When SrBiSeS (space group R3m) is calculated with DFT-r2SCAN, the volume is 28.4 Å³ per atom.
When MgZn3Hg2S6 (space group P1) is calculated with DFT-PBEsol, the calculated band gap is 1.24 eV.
When MgZnMo2N4 (space group P-3m1) is calculated with DFT-PBEsol (remark: without LO-TO splitting), the highest zone-center phonon frequency is 748 cm⁻¹.
We ran rev-vdW-DF2 on Nb2CSe2 (space group R-3m) ((0001) biaxial strain, ε = +2%) and found that its energy relative to the unstrained cell is 11.39 meV/atom and its mean in-plane stress, positive in tension is 5.244 GPa.
We ran SCC-DFTB+LJ (tight binding) on C22H14N2O2S (space group C2/c) (+1.6% biaxial strain in the (100) plane) and found that its calculated band gap is 2.42 eV.
When LaPdSi2 (space group Cmcm) is calculated with DFT-HSE06, the formation energy is -0.97 eV per atom.
When bcc strontium ((111) biaxial strain, ε = +1.5%) is calculated with PET-OMAD-S (machine-learned potential), the volume is 52.6 Å³ per atom. Measurements on unstrained Sr (Fm-3m) find a volume of 56.32 Å³/atom (diffraction).
We ran PBEsol+SOC on Fe2PtNiN (space group P4/mmm) (at a pressure of 10 GPa) and found that its density of states within about 0.2 eV of the Fermi level is 0.850 states/eV per atom, its largest spin moment on one atom is 2.531 μB and its largest orbital moment on one atom, in size is 0.111 μB.
When TiPdGe (space group P-6m2) is calculated with DFT-HSE06, the formation energy is -0.75 eV per atom.
We ran r2SCAN+D3(BJ) on Ti3S3SeTe2 (space group Cm) and found that its mean distance from the Ti site to its 6 nearest neighbours is 2.574 Å.
We ran HSE06+D3(BJ) on TiSn3SSe7 (space group P3m1) (at a pressure of 2 GPa) and found that its volume is 22.3 Å³ per atom.
We ran PET-OMAD-S (machine-learned potential) on Ag4TeO5 (space group I4/m) and found that its shear modulus (Hill average) is 31.73 GPa, its Young's modulus (Hill average) is 85.48 GPa, its elastic constant C11 is 114.6 GPa, its elastic constant C12 is 57.58 GPa, its elastic constant C13 is 80.02 GPa and its elastic constant C33 is 237.7 GPa.
When NaTi2O4 (space group Fd-3m) is calculated with LAK, the density of states within about 0.4 eV of the Fermi level is 0.333 states/eV per atom.
When Sc3BiSe2 (space group Immm) (lattice fixed to that of Sc3BiTe2) is calculated with rSCAN, the density of states within about 0.2 eV of the Fermi level is 0.702 states/eV per atom.
We ran GW (G0W0 from PBE) on chlorine (space group C2/m) and found that its calculated band gap is 4.34 eV.
We ran HSE06+D3(BJ) on C18H18Br2N2O2 (space group P-1) (at a pressure of 1 GPa) and found that its lowest optical phonon at the zone centre (negative if imaginary) is 41.64 cm⁻¹.